Computed values

Cs3ScF6 (Fm-3m) / HSE06 hybrid DFT / calculated E_g: 8.38 eV
Sn3S5Te (P3m1) / rev-vdW-DF2 / near-Fermi-level density of states (DOS, window half-width ≈ 0.2 eV): 0.250 states/eV per atom
KCs3I4 (Cmmm) / DFT-LDA / transverse sound velocity v_t of the polycrystalline aggregate: 1.181 km s⁻¹ / θ_D from the mean sound velocity: 107.8 K
Ta5Nb5Mn2 (Pmm2), ordered Pmm2 structure with 52% unlike-atom pairs / GGA-PBEsol / calculated E_g: 0.00 eV
CuIn2Bi (R3m), at 3 GPa / r2SCAN meta-GGA / calculated E_g: 0.00 eV
SnSi3O6 (R3), keeping the SnGe3O6 lattice / r²SCAN+rVV10 / c33: 18.53 GPa / c44: 9.88 GPa / Poisson's ratio ν_H in the Hill approximation: 0.200
Co4PtAl5 (P4/mmm) / HSE06 hybrid DFT (remark: doubtful: it includes the strain energy of another functional's geometry) / heat of formation: -0.59 eV per atom
CsRbK2Ca4Bi4 (I4mm) / TASK / calculated lowest direct band-gap energy E_dir: 2.874 eV
Ta5Nb3N8 (Amm2) / HSE06 hybrid DFT / heat of formation: -1.23 eV per atom
Ti2ZrRuN4 (P-6m2) / SevenNet-l3i5 (machine-learned potential) (remark: without LO-TO splitting) / maximum zone-center phonon frequency (no LO-TO splitting): 499 cm-1
CH2N4 (P1) / DFT-LDA / electron effective mass: 1.98 m_e
CaAu4Bi4 (I4/m) / GGA-PBEsol / near-Fermi-level density of states (DOS, window half-width ≈ 0.2 eV): 0.389 states/eV per atom
C4H9NO3 (P212121) / r²SCAN+D4 (remark: doubtful) / m_h* (harmonic average over directions): 2.305 m_e
BaAl2PbO6 (R-3) / GGA-PBEsol / electron effective mass: 0.47 m_e
SbNSe (P21/c), +2% biaxial strain in the (001) plane / rev-vdW-DF2 / cell parameter a: 8.875 Å / b-axis lattice constant: 4.806 Å / c-axis length: 9.080 Å / mass density: 3.729 g cm⁻³ / average nearest-neighbor distance ⟨d_NN⟩: 2.095 Å / d_min(N–first shell): 1.113 Å
A15 V3Pt (Pm-3n) / PET-OMat-S (machine-learned potential) / volume per atom: 13.9 Å³ per atom [measured: volume 13.95 Å³/atom (diffraction)]
Ca3RhCu (P2_1/m), biaxially strained by +1.6% in the (100) plane, cell otherwise fixed / r2SCAN meta-GGA (remark: doubtful) / near-Fermi-level density of states (DOS, window half-width ≈ 0.2 eV): 0.353 states/eV per atom
NaBaTiBiO6 (F-43m) / GGA-PBEsol / electron effective mass: 0.36 m_e
TiTaSi (I4/mmm) / r2SCAN meta-GGA / near-Fermi-level density of states (DOS, window half-width ≈ 0.2 eV): 0.495 states/eV per atom
Zr6PdGa (Pm-3) / GGA-PBEsol / volume per atom: 19.7 Å³ per atom
Zr2W3TiC6 (P4mm) / BLYP / calculated E_g: 0.00 eV
LaYSbBi (R3m), -1% [11-20] uniaxial strain / GGA-PBEsol / volume per atom: 31.7 Å³ per atom
CdSc2SnO6 (R3) / G0W0+BSE / n at 589 nm including e–h interaction: 2.192
C7H7NO2S4 (P2_1/c), under 1 GPa / HSE06+D3 (remark: doubtful) / m_h* (harmonic average over directions): 4.417 m_e